PBE predicts that NbN [P6₃mc, #186] has a volume per atom of 13.2 Å³/atom. Experiment gives NbN (Fm-3m) a volume of 10.47 Å³/atom (diffraction).

PBEsol gives TaNbC2 [R-3m] (at 3 GPa) a cell length a of 3.134 angstrom, a lattice parameter c of 15.35 angstrom, a crystal density of 11.36 g/cm3, a mean NN distance of 2.211 angstrom, a minimum first-shell distance around Ta of 2.205 angstrom and a d_max from Ta to its first coordination shell of 2.205 angstrom.

r2SCAN predicts that tetragonal BiOI has an average electron effective mass of 0.32 mₑ.

PBE gives a nanosheet of TaSnS₄ a vacuum work function of 5.62 eV.

RPBE gives MnP-type CrP [Pnma] (-4.5% biaxial strain in the (100) plane, other dimensions held) a mean density of states in a window of roughly ±0.2 eV centred on EF of 0.705 states/eV per atom, an energy relative to the unstrained structure of 76.78 meV per atom and a direction-averaged in-plane stress σip (positive for tension) of -24.82 GPa.

r2SCAN predicts that HfZr₂VO₈ [Amm2, #38] has a highest spin magnetic moment among all atomic sites of 1.030 μB.

PBE predicts that ZrHf₃O₈ [P2/m, #10] has a directional harmonic mean hole mass ⟨1/mh*⟩⁻¹ of 2.019 mₑ.

PBEsol gives PtCu [P4/mmm, #123] (pressure: 12 GPa) a volume per atom of 12.7 Å³/atom.

MACE-MPA-0 (machine-learned potential) gives alpha-HGaO2 [Pnma] (+1.5% uniaxial strain along [010]) an energy relative to the unstrained structure of 1.345 meV per atom and a longitudinal stress in uniaxial tension (+) or compression (−) of 3.336 GPa.

PBE+D3+SOC gives SnS₂ [I4̄2d, #122] a calculated direct gap Eg,dir of 1.767 eV. Experimentally, SnS2 (CdI2 type (C6), P-3m1) has a smallest direct gap of 2.88 eV (direct transition, optical absorption).

r2SCAN predicts that Nb₄WSi₅ [R3̄m, #166] (lattice fixed to that of Hf₄WSi₅) has a mean NN distance of 2.613 angstrom and an average nearest-neighbor distance at the 6-coordinate Nb site of 2.655 angstrom.

PBEsol predicts that AgIn₂ [P6/mmm, #191] has a formation energy of 0.15 eV per atom.

PBE gives Pt₈Ge₃Si₅ [Pm, #6] a cell length a of 5.713 angstrom, a lattice constant b of 3.662 angstrom, a lattice parameter c of 12.16 angstrom, a crystal density of 12.52 g/cm3, a mean NN distance of 2.450 angstrom and a β angle of the conventional unit cell of 90.25 °.

PET-OMat-S (machine-learned potential) gives Mn₆IrPtN₂ [P4/mmm, #123] an elastic tensor component C44 of 62.57 GPa, a Poisson's ratio νH in the Hill approximation of 0.229, a polycrystalline P-wave velocity of 4.005 km s⁻¹, a vt (polycrystal) of 2.374 km s⁻¹ and a θD^el of 344.1 K.

PBE+D3(BJ) predicts that Li₂PbGeS₄ [I4̄, #82] has a directional harmonic mean hole mass ⟨1/mh*⟩⁻¹ of 0.882 mₑ.

PET-OMat-S (machine-learned potential) gives CoGa₂Te₄ [P4̄2m, #111] an elastic tensor component C44 of 18.88 GPa, a highest Gamma-point phonon wavenumber of the calculated cell of 216.7 1/cm, a Poisson's ratio νH in the Hill approximation of 0.302, a polycrystalline P-wave velocity of 3.025 km s⁻¹, a vt (polycrystal) of 1.610 km s⁻¹ and a θD^el of 171.0 K.